Computed values

| crystal | space group | case | theory | remark | result | observed |
|---|---|---|---|---|---|---|
| tetragonal ordered Ta₀.₅Nb₀.₅Ru₂Rh | #123 | - | PET-OMat-S (machine-learned potential) | without LO-TO splitting | highest Γ-point phonon frequency 202 cm-1 | - |
| monoclinic GaMgSe₂Te₂Tl | #5 | - | HISS | - | calculated direct band gap 1.422 eV | - |
| cubic Y₂Si₂O₇ (yttrium disilicate) | #227 | - | OFR2 | - | me* 1.26 m0 | - |
| Sr2PtCuP2 | Amm2 | - | GAM | doubtful | density of states within about 0.4 eV of the Fermi energy 0.263 states/eV per atom | - |
| tetragonal HfZn₃Zr₄ | #123 | - | GGA-PBEsol | - | average volume per atom 18.9 A^3/atom | - |
| hexagonal AuPt₅ | #189 | at the lattice parameters of Pt₅Cu | LDA | - | calculated band gap 0.00 eV | - |
| InGa3O6 | R-3 | - | GGA-PBEsol | - | heat of formation -1.77 eV atom⁻¹ | - |
| monoclinic CFe₂Si₂Y₂ | #12 | - | HSE | - | density of states within about 0.2 eV of the Fermi energy 0.271 states/eV per atom | - |
| cubic aluminum antimonide | - | - | LDA | - | average volume per atom 28.4 A^3/atom | volume 28.86 Å³/atom (diffraction) |
| cubic BeTe (beryllium telluride) | #216 | +0.5% strain applied along the [001] axis | HSE | - | calculated direct band gap 4.484 eV | unstrained BeTe (F-43m): smallest direct gap 4.1 eV (298 K) |
| tetragonal Mg₂O₃Zn | #139 | -2.4% strain applied along the [110] axis | PBE0 | - | calculated band gap 4.99 eV | - |
| cubic Co₂GaRu | #225 | - | HISS | - | calculated band gap 0.00 eV | - |
| monoclinic ordered Zn₀.₂₅Cd₀.₇₅S₀.₅Te₀.₅ | #8 | - | r²SCAN | - | lowest zone-center optical phonon frequency (negative if imaginary) 30.63 cm-1 | - |
| monoclinic Pt₃S₃Se₅Zr | #6 | - | r²SCAN+D3(BJ) | without LO-TO splitting | highest Γ-point phonon frequency 367 cm-1 | - |
| CdZn2SeTe2 | P2 | -1.2% uniaxial strain along [010] | LDA | without LO-TO splitting | highest Γ-point phonon frequency 216 cm-1 | - |
| Rh2MgIn | P4/mmm | - | PET-OMat-S (machine-learned potential) | - | incompressibility 129 GPa | - |
| cubic AlBr₆La | #225 | - | EV93 | - | relative permittivity εr (electronic contribution, averaged over directions) 3.342; long-wavelength refractive index n∞ averaged over polarisation directions 1.828; birefringence Δn (ne − no) 0.000 | - |
| monoclinic ordered Mg₀.₂₅Zn₀.₇₅S₀.₇₅Se₀.₂₅ | #8 | - | LDA | doubtful: it includes the strain energy of another functional's geometry | heat of formation -0.98 eV atom⁻¹ | - |
| orthorhombic Lu₂S₃ (lutetium sulfide) | #70 | - | GGA-PBEsol | without LO-TO splitting | highest Γ-point phonon frequency 328 cm-1 | Lu2S3 (R-3c): highest zone-centre phonon 312 cm⁻¹ (doped, highest Raman peak) |
| Ca2In3GaTe8 | Pm | +3.6% biaxial strain in the (010) plane | optPBE-vdW | - | strain-induced change in total energy 14.92 meV per atom; average of the two in-plane principal stresses (tension taken as positive) 1.776 GPa | - |
| hexagonal BaBiCu | #187 | - | AM05 | - | density of states within about 0.2 eV of the Fermi energy 0.230 states/eV per atom; mean magnitude of the group velocity on the Fermi surface 2.152 10⁵ m/s | - |
| orthorhombic AgAsAuO₈PSr₂ | #38 | - | r²SCAN+D3(BJ) | - | relative permittivity εr (electronic contribution, averaged over directions) 3.550; long-wavelength refractive index n∞ averaged over polarisation directions 1.884 | - |
| tetragonal CuInSn | #131 | - | PET-MAD-S 1.6 (machine-learned potential) | - | G_Hill 21.56 GPa; Young's modulus (Voigt–Reuss–Hill average) 58.01 GPa; c11 88.56 GPa; c12 53.58 GPa; c13 43.89 GPa; c33 101.6 GPa | - |
| rhombohedral ordered Ca₀.₅Sr₀.₅Se₀.₅Te₀.₅ | #160 | - | WC | - | hole effective mass (harmonic mean over directions) 0.356 m0; G_Hill 27.63 GPa; Young's modulus (Voigt–Reuss–Hill average) 68.72 GPa; c11 78.29 GPa; c12 23.70 GPa | - |
| orthorhombic ordered Mg₀.₅Cd₀.₅Se₀.₅S₀.₅ | #25 | - | r²SCAN0 | doubtful: it includes the strain energy of another functional's geometry | energy of mixing ΔE_mix (reference states: MgCdS₂ and MgCdSe₂, both in space group Pmmn) 18.58 meV per atom | - |
| trigonal Pb₂S₃Sr | #164 | - | GGA-PBEsol | - | c13 44.76 GPa; c33 86.50 GPa; c44 47.43 GPa; Poisson's ratio (Hill) 0.267; longitudinal wave velocity of the polycrystalline aggregate 3.992 km/s; polycrystalline transverse sound velocity 2.251 km/s | - |
| tetragonal Ga₂Mg₆Sr | #123 | - | HSE | - | heat of formation -0.19 eV atom⁻¹ | - |
| orthorhombic In₂Mg | #65 | - | r²SCAN | - | heat of formation -0.08 eV atom⁻¹ | - |
| monoclinic BiLaNa₂Se₄ | #10 | - | optB88-vdW | - | heat of formation -1.38 eV atom⁻¹ | - |
| YNbS4 | P2/c | - | HSE | - | calculated band gap 1.46 eV | - |
| cubic LiRb₂Sb | #216 | - | GGA-PBEsol | without LO-TO splitting | highest Γ-point phonon frequency 181 cm-1 | - |
| MgHfZn | P4/nmm | - | HSE | - | calculated band gap 0.00 eV | - |